Calculated properties

Calculations on the Ge₇In₇LiO₂₈S (011̄) surface (P1, #1) with r²SCAN (remark: perhaps lowered by a distortion) yield a surface energy γ of 1.12 J m⁻².
With r²SCAN+U ΔSCF, scaled to measurement, we obtain for Cl₃₄La₁₂O (Pm, #6) an estimated E_abs (Ce³⁺, lowest 4f→5d) of 3.58 eV.
With r²SCAN+rVV10, we obtain for the F₂Mg (0001) surface (P3̄m1, #164) a surface energy γ of 0.11 J m⁻².
Calculations on Ag₂Pt₃ (Cmc2₁, #36) with r²SCAN yield a formation enthalpy of -0.03 eV/atom.
Calculations on O₃Y₂ (Pbcn, #60) with r²SCAN yield a net magnetic moment μ of 0.00 μB/atom.
With r²SCAN+D4, we obtain for MoTe₂ (P6̄2c, #190) a formation enthalpy of -0.29 eV/atom. Experimentally, MoTe2 (P21/m) has a formation enthalpy of -84 kJ/mol (powder, 298.15 K, quoted from O'Hare and Hope).
With r²SCAN, we obtain for Pt₂Te₃ (R3̄c, #167) a net magnetic moment μ of 0.00 μB/atom.
Calculations on the Al₈P₆Te₃ (112̄0) surface (P3m1, #156) with r²SCAN yield an ionization potential of 4.98 eV.
Calculations on GaAl3Ge4As4O24 (Cmm2) with r²SCAN+rVV10 yield an average volume per atom of 9.1 Å^3/atom.
With r²SCAN, we obtain for the AuNb₆Pd (321) surface (Pm3̄, #200) an electron work function of 3.93 eV.
Calculations on Ir6BeGa4Al (P21) with r²SCAN yield a formation enthalpy of -0.48 eV/atom.
Calculations on AlCo₂Nd₂ (P4/mbm, #127) with r²SCAN yield an average volume per atom of 20.6 Å^3/atom.
Calculations on TlRe8Te8Se8Cl31 (P1) with HSE06+D3 yield an average volume per atom of 26.6 Å^3/atom.
With r²SCAN, we obtain for Al₄BeCuLi₃MgS₈Se₂ (P1, #1) a mass per unit volume of 2.68 g/cc, an E_compound − E_competing phases of 36 meV/atom and an atomisation energy per atom of 4.15 eV/atom.
With r²SCAN, we obtain for the BeRuTi₂ (110) surface (P4/mmm, #123) an electron work function of 4.53 eV.
With GGA-PBEsol, we obtain for the BeGa₃Ta₂Zr₃ (0001) surface (P6₃/mcm, #193) an electron work function of 3.89 eV.